Within r²SCAN+rVV10, the bismuth tin telluride Bi2Sn3Te6 (space group #166) is found to have a volume of 33.2 Å³/atom.
Hg2InBi5 intermetallic (space group #8) was studied in r²SCAN+rVV10, where its energy of formation equals 0.10 eV/atom.
the strontium lanthanum telluride SrLa3Te4 (space group #65) was studied in r²SCAN+rVV10, where its shear modulus equals 27 GPa and its Young's modulus equals 70 GPa.
Ni3TeO6 (space group R3) was studied in r²SCAN, where its energy of formation equals -1.18 eV/atom. When it is measured, the formation enthalpy is -1265 kJ/mol (powder, 298 K, transpiration vapour pressure).
Within RPBE against the same mixture, Ra2Mg16Ga intermetallic (space group #160) (compare: mixture) is found to have an energy in RPBE above the mixture of its competing phases of 18 meV per atom.
the iron selenide Fe3Se4 (space group #12) was studied in r²SCAN, where its density equals 5.58 g/cm³, its energy above competing phases equals 83 meV/atom, its cohesive energy equals 3.77 eV/atom and its states at Fermi level equals 0.46 per eV per atom. Experimentally, it has a density of 6.52 g/cm³ (monoclinic, pseudo NiAs type, powder, 293 K, X-ray density from cell, neutron diffraction).
La5BiTe4 (space group I4/mmm) was studied in r²SCAN+rVV10, where its density equals 6.86 g/cm³, its energy above competing phases equals 3 meV/atom, its cohesive energy equals 5.11 eV/atom and its states at Fermi level equals 0.61 per eV per atom.
Within r²SCAN, Sc4PtTe (space group P21/m) is found to have a density of 6.34 g/cm³, an energy above competing phases of 38 meV/atom, a cohesive energy of 4.95 eV/atom and a states at Fermi level of 0.67 per eV per atom.
Within r²SCAN+rVV10, the lithium cadmium tin telluride Li2CdSnTe4 (space group #82) is found to have a volume of 32.6 Å³/atom.
Within r²SCAN, the (100) surface of ZrBi2 (space group Pnnm) is found to have a surface energy of 0.71 J/m2.
Within r²SCAN+rVV10, wurtzstannite Cu2ZnSnS4 is found to have a volume of 19.6 Å³/atom. When Cu2ZnSnS4 (I-4) is measured, the volume is 20.02 Å³/atom (293 K, diffraction).
InAl2Sb3 (space group Cc) was studied in r²SCAN, where its calculated band gap equals 1.32 eV.
Within r²SCAN, SrRh2Si2 (space group I4/mmm) is found to have a volume of 18.0 Å³/atom.
Within r²SCAN, the praseodymium rhodium silicide PrRh2Si2 (space group #139) is found to have a volume of 17.2 Å³/atom.
Within r²SCANh, Zn8Ti7VN16 (space group P1) is found to have a calculated band gap of 1.47 eV.
Within r²SCAN, Mg15PbB144N16 (space group #160) is found to have a volume of 7.9 Å³/atom.
Li2Ni2N (space group P4/mmm) was studied in r²SCAN, where its volume equals 10.6 Å³/atom.
Within DD-RSH-CAM with spin-orbit coupling, wolframite-type ScTaO4 is found to have a calculated band gap of 6.95 eV.
The (31-1) facet of Y2C2Te (space group #15) was studied in r²SCAN+rVV10, where its work function equals 3.23 eV.
the thorium aluminum carbide Th2AlC2 (space group #139) (face: (0 0 1)) was studied in r²SCAN+rVV10, where its surface energy of the lowest termination of (001) equals 1.18 J/m² and its work function of the lowest termination of (001) equals 3.18 eV.
CaLa12Ag3Ge4S28 (space group P3) was studied in r²SCANh (remark: the magnetic order is undecided), where its net moment equals 0.02 μB/atom.
Within r²SCAN+rVV10, the lithium cobalt niobium oxide Li2Co3NbO8 (space group #186) is found to have a density of 5.29 g/cm³, an energy above competing phases of 34 meV/atom and a cohesive energy of 5.40 eV/atom.
the lanthanum iron silicide LaFeSi2 (space group #63) was studied in r²SCAN, where its shear modulus equals 69 GPa and its Young's modulus equals 166 GPa.
Within r²SCAN, PrRh2Zn4 (space group P42/mnm) (remark: 4f moments left out) is found to have a net moment of 0.00 μB/atom.
MgZnSn intermetallic (space group #216) was studied in r²SCAN, where its net moment equals 0.00 μB/atom.
Within r²SCAN, KZnP (space group P63/mmc) (elements: metals) is found to have an energy of the cheapest swap of two unlike atoms of 3.56 eV.
A neutral Al monovacancy in BaAg5Al7 intermetallic (space group #44) (Al-rich) was studied in r²SCAN, where its defect formation energy equals 0.78 eV.
the zirconium titanium carbide ZrTi2C3 (space group #164) was studied in r²SCAN, where its calculated band gap equals 0.00 eV.
YSeF (space group Cmcm) was studied in r²SCAN, where its shear modulus equals 25 GPa and its Young's modulus equals 66 GPa.
A neutral In monovacancy in Sc4Pd3In intermetallic (space group #166) was studied in r²SCAN, where its change of the net moment by a vacancy equals 0.00 μB.
Within r²SCAN+U, the (10-1) facet of barium cobalt manganese oxide Ba5Co4MnO14 (space group #4) is found to have a surface energy of 0.94 J/m2.
the lithium molybdenum oxide LiMo2O4 (space group #74) was studied in r²SCAN+U, where its energy of a vacancy of O in a face equals 2.77 eV.